First-principles data

Within hybrid DFT (HSE06), orthorhombic indium(II) sulfide is found to have a computed minimum direct band gap of 2.22 eV. Measurements on it find a smallest direct gap of 2.44 eV (single crystal, 300 K, optical measurements).
Within r²SCAN+rVV10, TaNb4C4 (space group C2/m) is found to have an average volume per atom of 12.2 Å^3/atom.
SiSeS (space group P21/c) (temperature: 300, mass of: Se, mass: 127.6) was studied in Boltzmann equation in r²SCAN+D4, with Se's mass set to 127.6, where its wave-like tunneling fraction of the lattice thermal conductivity at 300 K from the Boltzmann transport equation in r2SCAN with the mass of one element altered equals 2.01 %, its relative weight of four-phonon processes in the scattering of heat-conducting phonons at 300 K after changing the mass of one atomic species (r2SCAN Boltzmann transport) equals 16.0 %, its phonon mean free path at 50% cumulative lattice thermal conductivity at 300 K (BTE, r2SCAN, one element's mass changed) equals 23.5 nm, its lattice thermal conductivity along the a axis at 300 K from the Boltzmann transport equation in r2SCAN with the atomic mass of one element changed equals 1.08 W/m-K, its r2SCAN lattice thermal conductivity κ_lat in the b direction at 300 K from the Boltzmann transport equation with one element's mass altered equals 2.28 W/m-K and its r²SCAN Boltzmann transport lattice thermal conductivity κ_lat along c at 300 K with an artificial mass for one element equals 5.62 W/m-K.
The (100) surface of CaAg10Zn2 (space group Fmmm) was studied in DFT (r2SCAN), where its surface energy equals 0.95 J m-2.
hexagonal MnFeAl (space group P6_3/mmc, No. 194) was studied in DFT (r2SCAN), where its bulk modulus B equals 136 GPa.
hexagonal SrIn2As2 (space group P6_3/mmc, No. 194) was studied in r²SCAN+rVV10 (remark: without scattering by electrons), where its lattice thermal conductivity along the a axis at 300 K from the Boltzmann transport equation with r2SCAN equals 5.96 W/m-K, its lattice contribution to the thermal conductivity along b at 300 K (Boltzmann transport, r2SCAN meta-GGA) equals 5.96 W/m-K, its c-axis lattice thermal conductivity at 300 K from the Boltzmann transport equation with r2SCAN equals 4.38 W/m-K, its lattice contribution to the thermal conductivity at 300 K (directional average, single isotope per element, r2SCAN + BTE) equals 5.44 W/m-K and its r2SCAN-BTE phonon thermal conductivity at 300 K, maximised over all directions equals 5.96 W/m-K.
Within DFT (r2SCAN), monoclinic MgTi2O5 (magnesium dititanate) (space group C2/c, No. 15) is found to have a bulk modulus B of 177 GPa. Experimentally, MgTi2O5 (karrooite, pseudobrookite type, Cmcm) has a bulk modulus of 165 GPa (ordered cations, isothermal, K' fixed at 4, high-pressure X-ray diffraction).
Within r²SCAN+rVV10, the (110) surface of CaLa2Sb2 (space group P4/mbm) is found to have a surface energy of 0.98 J m-2.
Within DFT (r2SCAN), hexagonal LaMg3Ga2 (space group P6/mmm, No. 191) is found to have a formation energy from the elements of -0.29 eV/atom.
tetragonal ordered Ge0.5Si0.5O2 (space group I-4, No. 82) was studied in r²SCAN, Reuss's bound at 300 K, where its r2SCAN Reuss-averaged bulk modulus at 300 K equals 26.4 GPa.
Within DFT-PBEsol, tetragonal W2AlSi3 (space group P4mm, No. 99) (wavelength: 555, thickness: 200) is found to have a minimum plasma energy over polarizations of 2.19 eV, an intermediate-to-maximum principal plasma frequency ratio of 1, a spectral reflectance at 555 nm of 45 %, a Q_LSP (−ε′/ε″) at 555 nm of 0.00, a L* of 73 and a redness (a*) of -1.
Within HSE06+D3, tetragonal Sm2InH2 (space group I4/mmm, No. 139) (remark: 4f moments left out) is found to have a magnetic moment per atom of 0.00 Bohr magnetons per atom.
orthorhombic Sc4GeS2 (space group Pnma, No. 62) was studied in r²SCAN, from the optical spectrum, where its Drude plasma frequency equals 1.56 eV.
orthorhombic Sr3GeO (space group Pnma, No. 62) was studied in HSEsol, where its computed minimum direct band gap equals 0.62 eV, its calculated density equals 4.68 g/cm³ and its E_compound − E_competing phases equals -21 meV per atom.
the (001) tetragonal Ba3Lu2O6 surface (space group I4/mmm, No. 139) was studied in DFT-PBEsol, where its surface energy equals 0.68 J m-2.
Within DFT (r2SCAN), orthorhombic ScTi3N4 (space group Cmmm, No. 65) is found to have a percentage of the positive CTE contribution offset by negative-Grüneisen modes at 300 K (r2SCAN) of 0.00 % and an αV/3 at 300 K (r2SCAN, full QHA) of 7.6 ppm/K.
tetragonal BeHgSi2Sb4 (space group I-4, No. 82) was studied in DFT (r2SCAN), where its bulk modulus B equals 57 GPa.
Within DFT (r2SCAN), a (20-23) slab of hexagonal CrN2 (chromium dinitride) (space group P6_3/mmc, No. 194) (spin polarization neglected) (remark: may be polar) is found to have a surface energy of 2.77 J m-2.
triclinic NaNdBr4 (space group P-1, No. 2) was studied in DFT (r2SCAN) (remark: 4f levels left out), where its computed band gap equals 4.02 eV.
chalcopyrite silver selenogallate (temperature: 300) was studied in hybrid DFT (HSE06), where its lattice thermal conductivity (LTC) along the highest-LTC direction, HSE06-BTE, 300 K equals 1.22 W/m-K, its direction-averaged LTC in the isotopically pure limit at 300 K (phonon BTE at the HSE06 level) equals 1.21 W/m-K, its four-phonon scattering rate normalized to the total rate for heat-carrying phonons at 300 K (BTE at the HSE06 level) equals 26.8 %, its phonon mean free path at which the normalized cumulative κL reaches 0.5 (BTE with HSE06, T = 300 K) equals 30.6 nm, its κL along a at 300 K (HSE06, BTE) equals 1.22 W/m-K and its HSE06 phonon thermal conductivity in the b direction at 300 K from Boltzmann transport theory equals 1.22 W/m-K. In the lab, AgGaSe2 (I-42d) shows a thermal conductivity of 1.1 W/(m K) (single crystal, in the basal plane).
V3Co (space group Pm-3n) was studied in r²SCAN, from the optical spectrum, where its Drude plasma frequency equals 3.51 eV.
Within DFT (r2SCAN), UMn (space group Fd-3m) is found to have a calculated density of 14.54 g/cm³, an E_compound − E_competing phases of -112 meV per atom, an atomization energy per atom of 4.46 eV/atom and a N(EF) of 0.63 per eV per atom.
Within r²SCAN+U, monoclinic AgCoF5 (space group C2/c, No. 15) is found to have a mean free path at which the normalized cumulative κph reaches 0.5 at 300 K in r²SCAN+U BTE calculations of 3.1 nm and a r2SCAN+U BTE 4ph share of heat-carrying phonon scattering at T = 300 K of 25.0 %.
Ti3GeN2 (space group P63/mmc) was studied in isotropic Eliashberg theory in r²SCAN, where its superconducting critical temperature Tc from the isotropic Eliashberg equations equals 3.1 K.
Within DFT (r2SCAN), the (111) surface of Sr4SnN4 (space group C2/c) is found to have a surface energy of 0.82 J m-2.
spinel MnSc2S4 was studied in hybrid DFT (HSE06), where its computed band gap equals 2.36 eV.
V12Ge3Sb (space group Pmmm) was studied in DFT-PBEsol, where its calculated density equals 7.37 g/cm³, its E_compound − E_competing phases equals 8 meV per atom and its N(EF) equals 1.39 per eV per atom.
InSiS3 (space group R-3) (temperature: 300) was studied in r²SCAN+rVV10, where its r2SCAN BTE 4ph share of heat-carrying phonon scattering at T = 300 K equals 6.3 % and its phonon mean free path at which the normalized cumulative κL reaches 0.5 (BTE with r2SCAN, T = 300 K) equals 78.2 nm.
Within DFT (r2SCAN), Mg4NiIn (space group Immm) is found to have a magnetic moment per atom of 0.00 Bohr magnetons per atom.
Within DFT (r2SCAN), the (110) surface of Li2SrGeTe4 (space group I-42m) is found to have a surface energy of 0.33 J m-2.
Within HSE06 with spin-orbit coupling, monoclinic ScSbS3 (space group P2_1/m, No. 11) is found to have a computed band gap of 1.31 eV.
Within r²SCAN+U, triclinic Ca3LaCr2Ti2O12 (space group P1, No. 1) is found to have a calculated density of 4.83 g/cm³ and an E_compound − E_competing phases of 14 meV per atom.